First-principles data

Compound; Symmetry; Case; Functional; Remark; Result; expt.
CNTSe (Cu₂NiSnSe₄); #82; +1.5% (110) biaxial strain; PBEsol; -; "cell parameter along the c axis 11.36 angstrom; crystallographic density Dx 5.932 g/cm³; average nearest-neighbor distance ⟨dNN⟩ 2.359 angstrom; shortest center-to-vertex distance in the Sn coordination polyhedron 2.613 angstrom; longest center-to-vertex distance in the Sn coordination polyhedron 2.636 angstrom; out-of-plane strain normal to (110) -1.824 %"; unstrained Cu2NiSnSe4 (I-4): a = 5.665, c = 11.34 Å (powder X-ray diffraction)
HfSnO₄; #65; uniaxial strain ∥ [001]: -2.4%; PBEsol; -; "longest center-to-vertex distance in the Sn coordination polyhedron 2.082 angstrom; average transverse strain 0.804 %"; -
Li₂CdPd; #225; -; PBEsol; -; density of electronic states g(E) within roughly 0.2 eV on either side of the Fermi level 0.318 states/eV per atom; -
IrCo₃; #187; +1% (0001) biaxial strain; PBEsol; -; magnetic moment per atom 1.26 μB/atom; -
Pt₃Ag; #65; uniaxial strain ∥ [001]: -1.5%; PBEsol; -; atomic volume 15.2 Å^3/atom; unstrained Pt3Ag (Pm-3m): volume 14.83 Å³/atom (diffraction)
CrVO4-type ferric phosphate; -; +2% (001) biaxial strain; revTPSS; doubtful: the average over energy may be far from the value at the Fermi level itself, and can even change the other way; "density of electronic states g(E) within roughly 0.4 eV on either side of the Fermi level 0.120 states/eV per atom; DOS spin polarization near EF -10.30 %"; -
ordered Sn₀.₂₅Si₀.₇₅C; #38; -; GFN1-xTB (tight binding); -; wavenumber of the lowest-lying optical phonon at the Brillouin zone centre (negative if imaginary) 139.9 cm^-1; -
Li₂AgAl₃O₆; #12; -; PW91; -; ΔEf -2.44 eV/atom; -
BST50 (BaSrTi₂O₆); #8; -1.6% (010) biaxial strain; PBEsol; -; "cell length a 5.504 angstrom; unit-cell parameter b 5.633 angstrom; cell parameter along the c axis 7.765 angstrom; crystallographic density Dx 5.748 g/cm³; average nearest-neighbor distance ⟨dNN⟩ 2.068 angstrom; shortest center-to-vertex distance in the Ba coordination polyhedron 2.714 angstrom"; -
Ni4MnC2Si; I4/mcm; -; PBE; -; magnetic moment per atom 0.39 μB/atom; -
TiS2; -; sheet; HSE06; -; computed bandgap energy 0.73 eV; -
RbKH₄N₂; #6; uniaxial strain ∥ [100]: +1.5%; r2SCAN; -; electron band mass 0.44 m_e; -